Calculated properties

Within the study of a defect in HSE06 (with r²SCAN's lattice and size correction), a Na substitutional on Sr in monoclinic strontium zinc tungstate is found to have a HSE06 donor charge transition level below the conduction band minimum of 3.75 eV, a defect acceptor charge transition level (CTL) relative to EV from the HSE06 hybrid functional of 0.92 eV and a min(ET − EV, EC − ET) for the deepest defect level in HSE06 of 0.92 eV.
cubic Zr3Zn2O [P4_132, cubic] was studied in revTPSS, where its formation energy per atom equals -1.11 eV per atom.
A H interstitial defect in D03 Ta3W [Fm-3m, cubic] was studied in r²SCAN, where its binding energy (BE) of one additional H atom equals 0.31 eV, its ΔV on adding one H atom equals 2.8 Å3 and its change in total magnetic moment of the cell on adding one H atom equals 0.00 μB.
Within HSE, ilmenite-type zinc metastannate [R-3, rhombohedral] is found to have a calculated lowest direct bandgap of 3.44 eV. Measurements on it find a band gap of 3.7 eV (powder, optical absorption).
A Co substitutional on In in orthorhombic In2AlN3 [Cmc2_1, orthorhombic] was studied in the study of a defect (r²SCAN, against HSE06's band edges), where its energy of formation of the defect with the Fermi energy at the gap centre, in the growth limit that favours it equals 1.85 eV.
Within r²SCAN, orthorhombic Sc2Te (101) [Pnma, orthorhombic] is found to have a surface formation energy of 0.98 J/m2.
An I substitutional on Te in monoclinic Tl4ThTe4 [C2/m, monoclinic] was studied in the study of a defect (r²SCAN, against HSE06's band edges), where its energy of formation of the defect with the Fermi energy at the gap centre, in the growth limit that favours it equals 0.44 eV.
Within RPBE, the (11-21) surface of C40 NbSi2 [P6222] is found to have an adsorption energy of intact NH3 (RPBE) of -0.98 eV.
triclinic Ba16Sn7CS32 [P1, triclinic] was studied in an optimally tuned hybrid with r²SCAN's spin-orbit coupling, where its calculated band gap equals 3.62 eV.
tetragonal VMo4Si3 (001) [I4/mcm, tetragonal] was studied in the study of adsorption in BEEF-vdW (on RPBE's structures), where its Bayesian error estimate σ for the adsorption energy of hydrogen (BEEF-vdW) equals 0.06 eV, its Bayesian error estimate σ for the adsorption energy of chlorine (BEEF-vdW) equals 0.13 eV and its BEEF-vdW ensemble standard deviation of E_ads(H) − E_ads(Cl) equals 0.12 eV.
monoclinic RhCu47Sn16 [Cm, monoclinic] was studied in r²SCAN, where its D_calc equals 9.20 g/cm³, its ΔE vs. competing phases equals 37 meV atom⁻¹, its cohesive energy of the solid equals 3.74 eV per atom and its density of states at the Fermi level equals 0.27 per eV per atom.
monoclinic Ca2CdSe3 [Cc, monoclinic] was studied in r²SCAN+rVV10, where its formation energy per atom equals -1.55 eV per atom.
Sc2SbSe [Pmmn] was studied in r²SCAN+rVV10, where its bulk modulus K equals 78 GPa.
Within r²SCAN+rVV10, orthorhombic Cu3GeO4 [Pmn2_1, orthorhombic] (remark: the magnetic order is undecided) is found to have a net spin moment of 0.12 μ_B/atom.
A neutral Se vacancy in rhombohedral thallium arsenic selenide [R3m, rhombohedral] (Se-rich) was studied in r²SCAN, where its ΔEf equals 1.52 eV.
o-holmium manganite was studied in r²SCAN+U (remark: 4f moments left out), where its net spin moment equals 0.80 μ_B/atom.
AgInSiSe4 [I-4] was studied in G0W0 with spin-orbit coupling, where its calculated band gap equals 2.46 eV.
orthorhombic BaCdSe2 [Pnma, orthorhombic] was studied in r²SCAN+rVV10, where its D_calc equals 5.71 g/cm³, its ΔE vs. competing phases equals 23 meV atom⁻¹ and its cohesive energy of the solid equals 3.79 eV per atom.
Within r²SCAN, hexagonal Nd3FeGaSe7 [P6_3, hexagonal] is found to have a D_calc of 6.15 g/cm³ and a ΔE vs. competing phases of 4 meV atom⁻¹.
La4Ni3Rh [Pmm2] was studied in r²SCAN, where its bulk modulus K equals 61 GPa.
orthorhombic NaInS2 [Pna2_1, orthorhombic] was studied in r²SCAN, where its D_calc equals 3.12 g/cm³, its ΔE vs. competing phases equals 38 meV atom⁻¹ and its cohesive energy of the solid equals 3.41 eV per atom.
Within r²SCAN, hexagonal La5Au3 [P6_3/mcm, hexagonal] is found to have a calculated band gap of 0.00 eV.
hexagonal Zr27VTe26 [P-6m2, hexagonal] was studied in GGA-PBEsol, where its volume per atom equals 23.2 Å³ per atom.
Within r²SCAN, orthorhombic Ta2Ni3Ru3 (112) [Pmmm, orthorhombic] (remark: on (112), S next to Ru and Ta, H to Ta) is found to have an Ea(H2S* dissociation, r2SCAN) of 0.64 eV and a r2SCAN transition-state energy for H2S dissociation of -0.767 eV.
triclinic Zn7Ta8VO28 [P1, triclinic] was studied in PBE0, where its calculated band gap equals 2.54 eV.
Within HSE, rhombohedral Sr4PtO6 [R-3c, rhombohedral] is found to have a calculated lowest direct bandgap of 3.96 eV.
Within r²SCAN, La2Rh3Al5 [Ibam] is found to have a D_calc of 6.27 g/cm³, a ΔE vs. competing phases of 59 meV atom⁻¹, a cohesive energy of the solid of 5.06 eV per atom and a density of states at the Fermi level of 0.54 per eV per atom.
The (311) surface of LiSiB [F-43m] was studied in r²SCAN+rVV10 (remark: may be polar), where its surface formation energy equals 2.19 J/m2.
monoclinic ordered W0.125Mo0.875Se2 [Cm, monoclinic] was studied in r²SCAN+rVV10, where its net spin moment equals 0.00 μ_B/atom.
Within r²SCAN+D4, monoclinic HoICl2 [C2/m, monoclinic] is found to have a sliding energy barrier of 2.02 meV Å⁻² and a barrier height for layer gliding (at the higher-barrier gap where there are two) of 2.02 meV Å⁻².
Within HSEsol, monoclinic CuCd8In15Br32 [Cm, monoclinic] is found to have a formation energy per atom of -0.80 eV per atom.
Within HSE06+D3, hexagonal gallium telluride is found to have a net spin moment of 0.00 μ_B/atom.